## Sn<sub>4</sub>Ge<sub>3</sub>C (space group P-43m)
DFT-PBEsol results
calculated band gap: 0.00 eV

## wurtzite GaP, (10-10) slab, 13.5 Å film
HSE06@PBE results
calculated band gap: 2.11 eV
expt.: GaP (P63mc): band gap 2.19 eV (nanostructure, film, 10 K, photoluminescence excitation)

## ZB InP, (110) slab, 12.6 Å film
DFT (LDA) results
calculated band gap: 0.84 eV
expt.: bulk InP (cubic (-43m), F-43m): band gap 1.35 eV

## PbCdSeTe (space group R3m), (11-20) slab, 6.4 Å film
hybrid DFT (HSE06) results
calculated band gap: 2.30 eV

## rock-salt BaO (space group Fm-3m), (001) surface, 8.4 Å film
rev-vdW-DF2 results
calculated band gap: 1.74 eV
expt.: bulk BaO (Fm-3m): band gap 3.8 eV

## Au-Cu-Sn compound AuCuSn<sub>2</sub> (space group Pnnm), (001) slab, 6.4 Å film
DFT (LDA) results
calculated band gap: 0.00 eV

## Sn<sub>2</sub>GeSi<sub>3</sub>N<sub>8</sub> (space group Pm)
HSE06@PBE results
calculated band gap: 3.17 eV

## Mg-Lu-Li compound MgLuLi<sub>2</sub> (space group Fm-3m), (110) slab, 10.0 Å film
WC results
calculated band gap: 0.00 eV

## NbMoS<sub>3</sub>Se (space group Cm), ultrathin sheet, 1 layer
PBE+D3(BJ) results
calculated band gap: 0.00 eV

## AlInN2 (space group P-4m2)
GW (G0W0 from PBE) results
calculated band gap: 1.98 eV
expt.: Al0.5In0.5N (alloy, wurtzite, P63mc): optical gap 2.56 eV (film, sputtered on sapphire, degenerate n-type 10^20-10^21 cm-3, Burstein-Moss shifted)

## KBiO3 (space group R-3)
mBJ results
calculated band gap: 2.30 eV
expt.: KBiO3 (phase not stated): band gap 2.04 eV

## B<sub>5</sub>N<sub>2</sub>P<sub>3</sub> (space group Imm2)
PBE+D3(BJ) results
calculated band gap: 0.60 eV